Calculated properties

CaAg2Se2 (space group P-3m1) was studied in r²SCAN, where its formation enthalpy equals -1.00 eV per atom.
Within PET-OMat-S (machine-learned potential), LaCd2 (space group Fd-3m) is found to have a polycrystalline P-wave velocity of 3.125 km s⁻¹, a S-wave velocity of the polycrystalline material of 1.532 km s⁻¹ and a Debye temperature ΘD from the average sound velocity of 171.5 K.
Within SevenNet-l3i5 (machine-learned potential), intermetallic Ir2Co4AlGa5 (space group I4/mmm, tetragonal) is found to have a VRH shear modulus G of 50.19 GPa, a Young's modulus (Voigt–Reuss–Hill average) of 139.3 GPa, a highest Γ-point phonon frequency of the simulation cell of 318.8 cm-1, a mixing energy relative to IrCo2Al3 and IrCo2Ga3 in the P4/mmm structure of 14.03 meV atom⁻¹, an isotropic Poisson ratio (VRH) of 0.388 and a polycrystalline P-wave velocity of 5.022 km s⁻¹.
Within PBEsol, C15 CaAl2 (space group Fd-3m, cubic) is found to have an electron-phonon coupling parameter of 0.329 and an electronic mean free path ℓ at 300 K of 11.39 nm.
InGa2AlN2As2 (space group Pm) (on the lattice of InGa2AlN2P2) was studied in MGGAC, where its theoretical VBM–CBM gap equals 0.00 eV.
Within HSE06, Sc3PtO (space group Pm-3m) is found to have a theoretical VBM–CBM gap of 0.00 eV.
intermetallic TiTaW4 (space group Cmmm, orthorhombic) was studied in PBEsol, where its Debye temperature ΘD from the average sound velocity equals 331.4 K.
Within SevenNet-l3i5+D3(BJ) (machine-learned potential), phosphorus trioxide (P2O3) (space group R3m, rhombohedral) is found to have a cell volume per atom of 16.5 Å³ per atom. As measured, P2O3 (P21/m) has a volume of 16.60 Å³/atom (diffraction).
Within HSE06, intermetallic TaAu (space group P4/nmm, tetragonal) is found to have a lowest ω_opt(Γ) (< 0 if imaginary) of 89.18 cm-1.
Li2SrCaAs2 (space group P-3m1) was studied in QSGW, where its theoretical minimum direct energy gap equals 2.565 eV.
Zr3Ta2AlC2 (space group P3m1) was studied in HSE06, where its theoretical VBM–CBM gap equals 0.00 eV.
Zn3Se2Te (space group P3m1, trigonal) was studied in PBEsol, where its K0 equals 59 GPa.
RbScF2BrCl (space group I4/mmm, tetragonal) was studied in r²SCAN, where its hole eff. mass (directional harmonic avg.) equals 1.588 m0, its highest Γ-point phonon frequency of the simulation cell equals 565.3 cm-1 and its mixing energy relative to RbScF2Cl2 and RbScF2Br2 in the P4/mmm structure equals 5.211 meV atom⁻¹.
Within r²SCAN+D3(BJ), nitrogen (N) (space group C2/c, monoclinic) (under an applied pressure of 4 GPa) (remark: without LO-TO splitting) is found to have a highest Γ-point phonon frequency of 2503 cm-1. As measured, N2 (Pa-3) at ambient pressure has a highest zone-centre phonon of 2328 cm⁻¹ (Raman).
Within MGGAC, HfZrMo2 (space group Fm-3m) (on the lattice of HfTaMo2) (remark: doubtful: the average over energy may be far from the value at the Fermi level itself, and can even change the other way) is found to have a density of states within about 0.2 eV of the Fermi energy of 1.546 states/eV per atom.
rubidium potassium yttrium iodide (RbK2YI6) (space group R-3, rhombohedral) was studied in r²SCAN, where its formation enthalpy equals -1.82 eV per atom.
Within r²SCAN, intermetallic TaCuAg (space group P4/nmm, tetragonal) is found to have a density of states within about 0.2 eV of the Fermi energy of 0.443 states/eV per atom, an isotropically averaged Drude plasma energy of 5.423 eV, a bare in-plane plasma frequency ωp,ab of 6.037 eV, a Drude plasma energy ħω_p along the c axis of 3.917 eV, a direction-averaged ρλ of 11.39 10⁻¹⁶ Ω m² and a bulk resistivity × MFP, basal plane of 9.113 10⁻¹⁶ Ω m².
Within r²SCAN+D3(BJ)-ATM, high-temperature tetragonal niobium oxyphosphate ((100) plane strained biaxially by -0.8%) is found to have an E(ε) − E(0) of 1.290 meV atom⁻¹ and a half-trace of the in-plane stress tensor (compression negative) of -2.194 GPa.
rhombohedral potassium niobate ((11-20) plane strained biaxially by +2%) was studied in r²SCAN, where its unit-cell parameter c equals 7.125 Å, its theoretical density equals 4.466 g/cm^3, its ⟨dNN⟩ equals 2.057 Å, its minimum first-shell distance around O equals 1.867 Å, its largest O–ligand distance in the first coordination shell equals 2.247 Å and its out-of-plane strain ε⊥ for the (11-20) orientation equals -1.122 %. In experiments on unstrained KNbO3 (Amm2), the density is 4.59 g/cm³ (298 K).
potassium cadmium phosphide (KCdP) (space group P-6m2, hexagonal) was studied in HSE03, where its theoretical VBM–CBM gap equals 0.72 eV.
CuAu-ordered copper aluminum diselenide was studied in r²SCAN+D3(BJ), where its cell volume per atom equals 21.1 Å³ per atom. In experiments on CuAlSe2 (I-42d), the volume is 21.54 Å³/atom (diffraction).
germanium dioxide (GeO2) (space group I-4, tetragonal) was studied in MACE-MPA-0 (machine-learned potential), where its formation enthalpy equals -1.79 eV per atom. In the lab, GeO2 (amorphous) shows a formation enthalpy of -128.3 kcal/mol, or -1.855 eV/atom (298 K, glass).
Within PET-OMat-S (machine-learned potential), intermetallic Ti2Co2Al (space group Immm, orthorhombic) is found to have a lowest ω_opt(Γ) (< 0 if imaginary) of 147.4 cm-1.
Within SCAN+rVV10, intermetallic Fe5Ni (space group P4/mmm, tetragonal) (remark: not the ground state; doubtful: it includes the strain energy of another functional's geometry) is found to have a formation enthalpy of 0.00 eV per atom.
MgGa2GeN4 (space group I-42m, tetragonal) was studied in LDA, where its cell volume per atom equals 11.3 Å³ per atom.
ilmenite-type calcium metaplumbate was studied in r²SCAN+rVV10 (remark: doubtful), where its hole eff. mass (directional harmonic avg.) equals 2.647 m0.
CuPt-ordered GaAlAs2 (space group R3m) was studied in PBEsol (remark: without LO-TO splitting), where its highest Γ-point phonon frequency equals 358 cm-1.
Within r²SCAN, Al4N2PAs (space group R3m, rhombohedral) is found to have a cell volume per atom of 15.5 Å³ per atom.
scandium aluminum nitride (ScAlN2) (space group P4/mmm, tetragonal) ((001) plane strained biaxially by -1.2%) was studied in DD-r²SCANH, where its theoretical minimum direct energy gap equals 1.684 eV.
La2W4Pb2SiGeC2 (space group I4mm, tetragonal) was studied in LAK (remark: doubtful: it includes the strain energy of another functional's geometry), where its mixing energy relative to La2W4SiGe3C2 and La2W4Pb3SiC2 in the I4mm structure equals -40.89 meV atom⁻¹.
intermetallic VAu4 (space group I4/mmm, tetragonal) ((001) plane strained biaxially by -1.5%) was studied in r²SCAN, where its lowest ω_opt(Γ) (< 0 if imaginary) equals 33.72 cm-1.
Within LDA, Sn2SiN4 (space group P2_1/m, monoclinic) is found to have an average electron effective mass of 0.26 m0.